crystal & symmetry & case & functional & remark & result & expt. \\
\hline
AsHf4N2Te & No. 187 & - & HSEsol & - & computed band gap 0.00 eV & - \\
FeRh2In & P4/mmm & - & r2SCAN & - & magnetic moment 1.18 μB per atom & - \\
AuLa2LiO2Se2 & No. 115 & - & MACE-MPA-0 (machine-learned potential) & - & shear modulus (Hill average) 20.38 GPa; Young's modulus (Hill average) 55.61 GPa; elastic constant C11 134.5 GPa; elastic constant C12 46.70 GPa; elastic constant C13 48.13 GPa; elastic constant C33 79.50 GPa & - \\
AsGa2Sb & No. 8 & under uniaxial strain of +1.5% in the [100] direction & PET-OMat-S (machine-learned potential) & - & energy relative to the unstrained cell 1.747 meV/atom; uniaxial stress, positive in tension 1.393 GPa & - \\
BiGaInP & No. 156 & - & PET-OMAD-S (machine-learned potential) & - & lowest optical phonon at the zone centre (negative if imaginary) 32.06 cm⁻¹ & - \\
Ga2S3 & R-3c & on the lattice of In2S3 & r2SCAN & - & mean distance to the nearest neighbour 2.613 Å; mean distance from the Ga site to its 6 nearest neighbours 2.628 Å & - \\
Ni2RhTa & No. 139 & - & PBEsol & - & volume 12.7 Å³ per atom & - \\
AlInN2 & No. 115 & - & r²SCAN+D3(BJ) & without LO-TO splitting & highest zone-center phonon 655 cm⁻¹ & - \\
Nb3MoS8 & R3m & - & rVV10 & without LO-TO splitting & highest zone-center phonon 374 cm⁻¹ & - \\
Cs2KAc3Te6 & C2/m & - & TASK & - & computed smallest direct gap 3.476 eV & - \\
SiTaZn2 & No. 123 & - & AM05 & - & density of states within about 0.2 eV of the Fermi level 0.462 states/eV per atom; mean Fermi velocity 5.824 10⁵ m/s & - \\
AlCa2O6V & No. 225 & - & PET-MAD-S 1.6 (machine-learned potential) & without LO-TO splitting & highest zone-center phonon 888 cm⁻¹ & - \\
F6NO2Pt & No. 65 & at 1.5 GPa & optB86b-vdW & - & magnetic moment 0.10 μB per atom & - \\
PdNi2InSb & P3m1 & at 2.5 GPa & AM05 & - & volume 15.8 Å³ per atom & - \\
L12 PbPt3 & No. 221 & - & SCAN & - & volume 16.7 Å³ per atom & volume = 16.71 Å³/atom (diffraction) \\
CsH6IrKRb & No. 216 & - & PET-OMAD-S+D3(BJ) (machine-learned potential) & doubtful: the cell and its end members may not have kept one structure & energy of mixing from Cs2RbIrH6 and K2RbIrH6 in the Fm-3m structure 6.099 meV/atom & - \\
Sr2AgAs & R-3m & - & MACE-MPA-0 (machine-learned potential) & - & volume 34.1 Å³ per atom & - \\
La6P4SeTe & No. 12 & - & HSE06 & - & bulk modulus 74 GPa & - \\
LaMgPt & No. 129 & - & r2SCAN & - & resistivity times mean free path, ρλ (along c) 30.46 10⁻¹⁶ Ω m² & - \\
Cd3GaIn2S3Sb3 & No. 8 & - & optPBE-vdW & - & energy of mixing from CdGaSbS and CdInSbS in the R3m structure -0.632 meV/atom & - \\
AlCu3 & No. 194 & - & PBEsol & - & volume 12.0 Å³ per atom & - \\
δ-GaSe & No. 186 & under uniaxial strain of -1% in the [1-100] direction & HSE06+D3(BJ) & - & computed smallest direct gap 1.969 eV & GaSe (P63mc): band gap = 2.3 eV (film, 3 layers, 77 K, scanning tunnelling spectroscopy) \\
AgCu4 & No. 87 & - & PBEsol & without LO-TO splitting & highest zone-center phonon 220 cm⁻¹ & - \\
layered perovskite O4Sr2Ti & - & strained +3% in shear between [100] and [001] & r2SCAN & - & lowest optical phonon at the zone centre (negative if imaginary) 117.0 cm⁻¹; mean electronic relative permittivity 4.555; long-wavelength refractive index (mean over directions) 2.134 & unstrained O4Sr2Ti (I4/mmm): electronic permittivity = 4.5 (powder, infrared reflectivity fit) \\
C15 Cr2Nb & - & - & PBEsol & - & Poisson's ratio (Hill average) 0.381; longitudinal speed of sound in a polycrystal 6.417 km/s; transverse speed of sound in a polycrystal 2.812 km/s; elastic Debye temperature 397.2 K & Poisson's ratio = 0.34 (experiment quoted from Chu et al. 1995), Debye temperature = 454 K \\
MgPb3PtTe5 & No. 160 & - & PBEsol & - & lowest optical phonon at the zone centre (negative if imaginary) 31.20 cm⁻¹ & - \\
Br3CsPb & No. 167 & (0001) in-plane biaxial strain of +3% & ωB97X & - & computed smallest direct gap 6.634 eV; energy relative to the unstrained cell 7.364 meV/atom; mean in-plane stress, positive in tension 0.981 GPa & - \\
HgSeTe3Zn3 & No. 160 & - & Stillinger-Weber (force field) & without LO-TO splitting & highest zone-center phonon 302 cm⁻¹ & - \\
GaSbSr & No. 156 & - & GLLB-SC & - & computed band gap 0.48 eV & - \\
O5Sc2Sr2 & No. 12 & - & optB88-vdW & doubtful: it includes the strain energy of another functional's geometry & formation energy -3.49 eV per atom & - \\
CuHf & No. 129 & - & SOGGA & - & bulk modulus 142 GPa & - \\
C2Fe & No. 65 & lattice parameters set to FeB2 values & HSE06 & - & density of states within about 0.4 eV of the Fermi level 0.136 states/eV per atom; spin polarisation near the Fermi level -53.16 %; largest spin moment on one atom 2.127 μB & - \\